DFT results

At the LAK level, V2GaC in R3m shows an atomic volume of 12.1 Å^3/atom. At the r²SCAN level, triclinic Cs3KLi4O4 in #1 shows a mass density of 2.933 g/cc, a mean NN distance of 2.119 Å, a lattice parameter along the a axis of 6.002 Å, a unit-cell parameter b of 7.474 Å, a c of 7.480 Å and a first-shell ⟨d⟩ at the Li site of 1.759 Å. According to optB88-vdW, ScInS3 in P21/m has an atomic volume of 24.0 Å^3/atom. According to r²SCAN, monoclinic Rb2Li2ThO4 in #12 has an atomic volume of 17.2 Å^3/atom. According to MS0, orthorhombic Ba2SiO4 (dibarium silicate) in #70 has an atomic volume of 17.5 Å^3/atom. In experiments on Ba2SiO4 (Pnma), the volume is 15.84 Å³/atom (diffraction). According to vdW-DF-C09, Ti6FeRuRh4 in I4/mmm (remark: doubtful: it includes the strain energy of another functional's geometry) has an enthalpy of mixing ΔH_mix from the P4/mmm end members Ti3FeRh2 and Ti3RuRh2 of 5.668 meV atom⁻¹. According to PBEsol, cubic Fe2GaGe in #225 has a theoretical band gap of 0.00 eV. At the LDA level, orthorhombic Hf2PbGeO8 in #65 shows a hole eff. mass (directional harmonic avg.) of 1.870 m0. At the HSE06 level, LiAgSO4 in I-4 shows a theoretical band gap of 4.71 eV. According to HSE06, monoclinic Ga4Al4P3As5 in #8 (at the lattice parameters of In4Al4P3As5) has a theoretical direct gap Eg,dir of 1.514 eV. At the PBEsol level, trigonal In3NAs2 in #156 (+2% equibiaxial strain in (10-10), other strain components zero) shows a lowest zone-center optical phonon frequency (negative if imaginary) of 38.18 cm-1. At the r²SCAN+rVV10 level, monoclinic W4Se3STe4 in #6 shows a conduction-band effective mass of 0.77 m0. At the HSE06 level, monoclinic TlLiCd3O4 in #8 shows an atomic volume of 15.3 Å^3/atom. According to r²SCAN, monoclinic K2SnBr4 in #12 has a conduction-band effective mass of 0.64 m0. At the MACE-MPA-0 (machine-learned potential) level, monoclinic Sr2InBiO6 in #12 shows a modulus of rigidity (Hill average) of 49.67 GPa, a Young's modulus E in the Hill approximation of 130.4 GPa, a Hill-averaged Poisson ratio of 0.313, a longitudinal wave velocity of the polycrystalline aggregate of 5.234 km/s, a polycrystalline transverse sound velocity of 2.731 km/s and an elastic-constant Debye temperature TD of 370.2 K. At the PET-OMAD-S (machine-learned potential) level, orthorhombic In6Sb2Se3S in #38 shows a ΔEf of -0.32 eV/atom. According to r²SCAN, rhombohedral CuAlTe2 (copper aluminium ditelluride) in #160 (remark: without LO-TO splitting) has a highest-frequency Γ mode without LO–TO splitting of 373 cm-1. At the PBEsol level, trigonal Hf2Nb2VN5 in #156 shows a C33 of 772.6 GPa, a C44 of 165.2 GPa, a Hill-averaged Poisson ratio of 0.234, a longitudinal wave velocity of the polycrystalline aggregate of 7.308 km/s, a polycrystalline transverse sound velocity of 4.306 km/s and an elastic-constant Debye temperature TD of 646.6 K. At the r²SCAN level, YGaV2O8 in I-4 shows a mass density of 4.984 g/cc, a mean NN distance of 1.798 Å, a lattice parameter along the a axis of 4.815 Å, a c of 11.17 Å and an average distance from the Ga site to its 8 nearest neighbors of 2.203 Å. According to HSE12s, rhombohedral PbTiO3 (lead(II) titanate) in #160 (at the lattice parameters of PbHfO3) has a theoretical band gap of 4.17 eV. At the rev-vdW-DF2 level, GaAl3AsSb3 in Amm2 shows a modulus of rigidity (Hill average) of 29.36 GPa, a Young's modulus E in the Hill approximation of 73.89 GPa, a Hill-averaged Poisson ratio of 0.259, a Vickers hardness (empirical model) of 4.433 GPa, a longitudinal wave velocity of the polycrystalline aggregate of 4.581 km/s and a polycrystalline transverse sound velocity of 2.614 km/s. According to PET-OMAD-S (machine-learned potential), In3GaAl2N6 in P3m1 (-1.2% biaxial strain in the (0001) plane) has a total energy per atom referenced to zero strain of 3.677 meV atom⁻¹ and a mean in-plane normal stress in the tension-positive convention of -3.796 GPa. According to SCAN0, Mg3ZnO4 in Cmmm (+1.2% biaxial strain in the (001) plane) has a theoretical band gap of 6.32 eV. According to optB88-vdW, ReTe2 in P63/mmc has a C33 of 40.43 GPa, a C44 of 10.57 GPa and a Hill-averaged Poisson ratio of 0.356.